monoclinic ordered Mg0.25Zn0.75O in Cm, at p = 7.5 GPa by DFT-LDA -> calculated band gap 1.7 eV; vs measured: Mg0.25Zn0.75O (alloy, wurtzite, P63mc): band gap = 3.8 eV (film, 300 K, optical absorption)
tetragonal SnMgS2 in P4/mmm by DFT (PBE) (remark: without LO-TO splitting) -> top optical phonon 168 cm-1
cubic Cs3Sb in Fm-3m, -2.4% uniaxial strain along [110] by DFT (PBEsol) (remark: doubtful) -> hole mass (harmonic mean over directions) 0.588 m_e
tetragonal ZnPbSTe in P4/mmm, at p = 0.5 GPa by LDA+SOC -> density of states within about 0.2 eV of the Fermi level 0.371 states/eV per atom, mean Fermi velocity 5.219 10⁵ m/s
tetragonal ordered Hf0.25Zr0.75O2 in P-4m2 by r2SCANh -> calculated band gap 5.5 eV
monoclinic GaIn5N6 in Cm, +1.6% axial strain along [001] at fixed cross-section by DFT-LDA -> energy relative to the unstrained cell 2.155 meV/atom, uniaxial stress, positive in tension 3.597 GPa
orthorhombic AlInAsSb in Pmm2 by DFT (PBEsol) -> shear modulus (Hill average) 27.35 GPa, Young's modulus (Hill average) 70.33 GPa, Poisson's ratio (Hill average) 0.286, Vickers hardness (empirical estimate) 4.130 GPa, longitudinal speed of sound in a polycrystal 4.301 km/s
orthorhombic ordered AlAs0.5Sb0.5 in Pmn2_1, -3% strain applied along the [010] axis by MACE-MPA-0 (machine-learned potential) -> energy relative to the unstrained cell 6.221 meV/atom, uniaxial stress, positive in tension -2.540 GPa
orthorhombic-I HfO2 in Pbca by DFT (PBEsol) -> density 10.30 g/cm³, mean distance to the nearest neighbour 2.082 Å, lattice constant a 5.135 Å, lattice constant b 5.249 Å, lattice constant c 10.07 Å, shortest distance from Hf to another atom 2.041 Å; vs measured: a = 5.06, b = 10.017, c = 5.228 Å (diffraction, on the paper's own axes); HfO2 (phase not stated): density = 10.2 g/cm³
trigonal NbZrHfN3 in P-3m1 by DFT (PBE) (remark: doubtful: it includes the strain energy of another functional's geometry) -> energy of formation -1.6 eV/atom
Zn8S5Se3 in P3m1 by HSE06@PBE -> calculated smallest direct gap 2.542 eV
Ga2In2Se3Te, freestanding sheet, strained +1.5% along both in-plane axes by HSE06@PBE -> calculated band gap 1.8 eV
β-CrPO4 in Cmcm, -1.5% biaxial strain in the (001) plane by r2SCAN meta-GGA (remark: not the ground state) -> mean electron mass 1.40 m_e
SnGeSi2O8 in Pmmm by DFT (PBEsol) -> bulk modulus 244 GPa
2H-Si0.5Ge0.5 by DFT-LDA -> energy of formation 0.0 eV/atom
cubic Laves phase Pt2Na by DFT-LDA (remark: doubtful: it includes the strain energy of another functional's geometry) -> energy of formation -0.3 eV/atom
rhombohedral Al2YLuO6 in R32 by DFT (PBEsol) -> hole mass (harmonic mean over directions) 0.876 m_e
monoclinic Ni3CoGe2Si2 in Pm by MACE-MPA-0 (machine-learned potential) -> energy of formation -0.4 eV/atom
orthorhombic In6NP5 in C222 by SevenNet-0 (machine-learned potential) -> lowest optical phonon at the zone centre (negative if imaginary) 58.01 cm⁻¹
hexagonal GaInO3, at p = 3 GPa by r2SCAN meta-GGA -> mean electron mass 0.23 m_e
orthorhombic GaZnCuSb2 in Pmmm by PET-MAD-S 1.6 (machine-learned potential) -> shear modulus (Hill average) 11.06 GPa, Young's modulus (Hill average) 31.31 GPa, Poisson's ratio (Hill average) 0.415, longitudinal speed of sound in a polycrystal 3.320 km/s, transverse speed of sound in a polycrystal 1.264 km/s, elastic Debye temperature 154.2 K
monoclinic ordered Si2.5Ge0.5Sb4 in Pm, +3% axial strain along [100] at fixed cross-section by DFT (PBEsol) (remark: doubtful) -> density of states within about 0.4 eV of the Fermi level 0.314 states/eV per atom
orthorhombic NiPdGe2 in Pmn2_1, +2% strain applied along the [010] axis by PET-OMAD-S (machine-learned potential) -> volume 15 Å³/atom
Ti2Ni in I4/mcm by r2SCAN meta-GGA -> energy of formation -0.3 eV/atom; vs measured: Ti2Ni (Fd-3m): formation enthalpy = -80.4 kJ/mol (298 K)